In the lab, unstrained CdTe (F-43m) shows a volume of 34.01 Å³/atom (diffraction). PET-OMAD-S (machine-learned potential) gives CdTe (cadmium telluride) (-2.4% biaxial strain in the (001) plane) a mean atomic volume of 33.7 Å^3/atom.